DFT results

Within LAK, rock-salt ScN in Fm-3m is found to have an atomic volume of 11.6 A^3/atom. In the lab, it shows a volume of 10.94 Å³/atom (diffraction).
Within PBEsol, a sheet of InGaSe2 (+3.2% uniaxial strain along a shortest lattice vector) (remark: doubtful) is found to have a valence band maximum below the vacuum level of 5.83 eV.
Within r²SCAN+D3(BJ), ordered Sb₂S₁.₅Se₁.₅ in P2/m is found to have a formation energy from the elements of -0.28 eV per atom.
beta-quartz silicon(IV) oxide was studied in r2SCAN, where its formation energy from the elements equals -2.92 eV per atom. Experimentally, SiO2 (α-quartz) has a formation enthalpy of -3.146 eV/atom (298 K, assessed for consistency with phase equilibria).
TiMo in Pm3̄m was studied in PET-OMat-S (machine-learned potential), where its Hill-averaged shear modulus G_H equals 6.64 GPa, its E_Hill equals 19.66 GPa and its energy relative to the Cmmm phase equals 44.44 meV/atom.
Within PBE, FeZnSSe in Cm (+2.4% biaxial strain in the (001) plane) (remark: doubtful) is found to have an average DOS within approximately ±0.4 eV of the Fermi level of 0.690 states/eV per atom.
Within rev-vdW-DF2, ordered Si₂.₅Sn₀.₅C₂ in R3m (at 4.5 GPa) is found to have an atomic volume of 12.9 A^3/atom.
VNbO₄ in Pmma was studied in HSE06, where its net spin moment equals 0.30 μB per atom.